Within MACE-MPA-0 (machine-learned potential), Ag3Co3Ga2 [Pmmm] is found to have a compression modulus of 92 GPa.
InAl2P2As [P3m1] was studied in PBE, where its compression modulus equals 69 GPa.
In the lab, Li2O (Fm-3m) shows a bulk modulus of 82 GPa (300 K, from elastic constants by inelastic neutron scattering). Within PET-OMAD-S (machine-learned potential), Li2O [Fm-3m] is found to have a compression modulus of 79 GPa.
Within SevenNet-0 (machine-learned potential), CsRb3I2Br2 [I4/mmm] is found to have a compression modulus of 11 GPa.
InO3Sc [R3c] was studied in r2SCAN, where its compression modulus equals 182 GPa.
Within PET-MAD-S 1.6 (machine-learned potential), F6LuSc [P2/m] is found to have a compression modulus of 95 GPa.
Cd4SSe2Te [P3m1] was studied in Stillinger-Weber (force field), where its compression modulus equals 51 GPa.
Within PBE, TaW [Imma] is found to have a compression modulus of 246 GPa.
Measurements on GeO2 (rutile, P42/mnm) at ambient pressure find a bulk modulus of 257.6 GPa (ultrasonics). Within PET-OMat-S (machine-learned potential), tetragonal germanium(IV) oxide (external pressure of 5 GPa) is found to have a compression modulus of 231 GPa.
Hf4CN3 [Pm-3m] was studied in PBEsol, where its compression modulus equals 285 GPa.
Measurements on CdSe (P63mc) find a bulk modulus of 53 GPa. Within LDA, CdSe [P3221] is found to have a compression modulus of 32 GPa.
Al3As2P [P3m1] (keeping the Ga3PAs2 lattice) was studied in PBE, where its compression modulus equals 70 GPa.